[HSE12] orthorhombic B2Ru: theoretical VBM–CBM gap = 0.00 eV; vs measured: band gap 0 eV (orthorhombic layered, puckered boron honeycomb, metallic, no gap)
[WC] Li2LuAlO4 (I-42m): theoretical VBM–CBM gap = 4.63 eV
[M06] LaN2Sc (#156): theoretical VBM–CBM gap = 1.39 eV
[N12] Al3Ba2Sn (#25), cell parameters taken from Ba2Ga3Sn: theoretical VBM–CBM gap = 0.00 eV
[HSEsol] Pt3Rh (#187), cell parameters taken from Pt3Au: theoretical VBM–CBM gap = 0.00 eV
[sX-LDA] Mg4ZnHgO6 (C2/m): theoretical VBM–CBM gap = 2.69 eV
[HISS] Co3Fe (#166): theoretical VBM–CBM gap = 0.00 eV
[HSE06] ordered Mg0.75Zn0.25Te (#215), (111)-plane biaxial strain: +4.5%: theoretical VBM–CBM gap = 2.26 eV
[PBEsol] FeMnNi8Pt2 (#12): theoretical VBM–CBM gap = 0.00 eV
[HSE06+D3(BJ)] 4H-S2Sn (#186), under biaxial strain of +4.5% in the (0001) plane, other dimensions fixed: theoretical VBM–CBM gap = 1.91 eV; vs measured: unstrained S2Sn (4-layer polytype, P63mc): band gap 2.22 eV (optical absorption)
[MS-PBEl] ordered TaW0.5Mo0.5C2 (#156), cell parameters taken from Ta2WMoN4: theoretical VBM–CBM gap = 0.00 eV
[HSE12s] Ag2CuIn (#44): theoretical VBM–CBM gap = 0.00 eV
[HISS] Ge4S3Se2Sr (#71): theoretical VBM–CBM gap = 1.18 eV
[evGW0@PBEsol] BaNb2O6 (#12), uniaxially strained by -0.8% along [001]: theoretical VBM–CBM gap = 5.85 eV; vs measured: unstrained BaNb2O6 (C2221): band gap 3.84 eV (powder, diffuse reflectance)
[MS1] KLi2F3 (I4/mmm): theoretical VBM–CBM gap = 7.89 eV
[HSE06] Ge2Mg4PdPt (#187): theoretical VBM–CBM gap = 0.00 eV